{"compound": "CdSe", "space_group": "R3m", "system": "-3% uniaxial strain along [1-100], other dimensions held", "method": "PET-MAD-S 1.6 (machine-learned potential)", "remark": "without LO-TO splitting", "highest-frequency Γ mode without LO–TO splitting [cm^-1]": 206}
{"compound": "rhombohedral Sb", "method": "DFT-PBEsol", "remark": "without LO-TO splitting", "highest-frequency Γ mode without LO–TO splitting [cm^-1]": 140, "experimental value": "highest zone-centre phonon 155.8 cm⁻¹ (single crystal, 7 K, femtosecond pump-probe reflectivity)"}
{"compound": "Au1 K1", "space_group": "Fm-3m", "method": "DFT-HSE06", "remark": "without LO-TO splitting", "highest-frequency Γ mode without LO–TO splitting [cm^-1]": 86}
{"compound": "ZnHgTe2", "space_group": "P3m1", "method": "DFT-PBEsol", "remark": "without LO-TO splitting", "highest-frequency Γ mode without LO–TO splitting [cm^-1]": 183}
{"compound": "Pb2SnSTe2", "space_group": "P3m1", "method": "DFT-r2SCAN", "remark": "without LO-TO splitting", "highest-frequency Γ mode without LO–TO splitting [cm^-1]": 178}
{"compound": "Cd2 Pb1 Se1 Te2", "space_group": "Cm", "system": "-1.5% uniaxial strain along [010]", "method": "DFT-PBEsol", "remark": "without LO-TO splitting", "highest-frequency Γ mode without LO–TO splitting [cm^-1]": 182}
{"compound": "Ag1 La1 Sn1", "space_group": "P6_3mc", "method": "DFT-PBEsol", "remark": "without LO-TO splitting", "highest-frequency Γ mode without LO–TO splitting [cm^-1]": 158}
{"compound": "CdZn4SeTe4", "space_group": "Imm2", "method": "DFT-PBEsol", "remark": "without LO-TO splitting", "highest-frequency Γ mode without LO–TO splitting [cm^-1]": 214}
{"compound": "CdHe2HfF6", "space_group": "Fm-3m", "system": "on the lattice of CdHe2TiF6", "method": "DFT-HSE06", "remark": "without LO-TO splitting", "highest-frequency Γ mode without LO–TO splitting [cm^-1]": 739}
{"compound": "As1 Cl1 Sr2", "space_group": "R-3m", "method": "SevenNet-l3i5 (machine-learned potential)", "remark": "without LO-TO splitting", "highest-frequency Γ mode without LO–TO splitting [cm^-1]": 160}
{"compound": "As1 B5 N3 P1", "space_group": "Imm2", "method": "GFN1-xTB (tight binding)", "remark": "without LO-TO splitting", "highest-frequency Γ mode without LO–TO splitting [cm^-1]": 984}
{"compound": "Cl", "space_group": "I4/m", "method": "HSE06+D3", "remark": "without LO-TO splitting", "highest-frequency Γ mode without LO–TO splitting [cm^-1]": 564, "experimental value": "Cl (Cmce): highest zone-centre phonon 539 cm⁻¹ (Raman spectroscopy)"}